Simulation summary

Ru4Rh2NiAl7 (space group C2/m) was studied in HISS, where its calculated bandgap energy equals 0.00 eV.
Within DFT-PBEsol, Ba3V2O8 (space group R-3m) is found to have a calculated bandgap energy of 3.70 eV. Experimentally, Ba3V2O8 (R-3m) has a band gap of 3.8 eV (powder, diffuse reflectance).
NbW2Mo3Co7 (space group R3m) was studied in PBEsol+DMFT, where its calculated bandgap energy equals 0.00 eV.
LiNi5 (space group R32) (no spin) was studied in WC, where its calculated bandgap energy equals 0.00 eV.
Within QSGW, CaSnC2O6 (space group R-3) is found to have a calculated bandgap energy of 6.66 eV.
Within DFT-HSE06, Ni6AgAuZn4 (space group I4/mmm) (in the unit cell of Pd6AgAuZn4) is found to have a calculated bandgap energy of 0.00 eV.
CoPt5Zn4 (space group P4/mmm) (+1% (001) biaxial strain) was studied in r²SCAN+rVV10, where its calculated bandgap energy equals 0.00 eV.
Li2PbGeS3Se (space group Cc) was studied in DFT-r2SCAN, where its calculated bandgap energy equals 2.42 eV.
CBrN (space group Pmmn) ((010) in-plane biaxial strain of +1.6%, no out-of-plane cell relaxation) was studied in HSE06+D3, where its calculated bandgap energy equals 6.48 eV.
Within DFT-r2SCAN, Mg2HgZnSe4 (space group R3m) (in the unit cell of Mg2HgZnS4) is found to have a calculated bandgap energy of 1.38 eV.
WAu5 (space group P-62m) was studied in LAK, where its calculated bandgap energy equals 0.00 eV.
Within DFT-HSE06, Al2SSe2 (space group I41md) (-3.6% strain along the [110] axis, no transverse cell relaxation) is found to have a calculated bandgap energy of 3.45 eV.
Pt5Cu7 (space group Cmmm) (in the unit cell of Ni5Cu7) was studied in DFT-r2SCAN, where its calculated bandgap energy equals 0.00 eV.
In5AlP2As4 (space group P4mm) was studied in DFT-PBEsol, where its calculated bandgap energy equals 0.00 eV.
Within DFT-r2SCAN, MgZnSn2As4 (space group Aem2) is found to have a calculated bandgap energy of 0.20 eV.
Within DFT-PBEsol, Cu3SbS4 (space group P-43m) (P-43m-ordered) is found to have a calculated bandgap energy of 0.00 eV. In the lab, Cu3SbS4 (famatinite, I-42m) shows a band gap of 0.74 eV (298 K).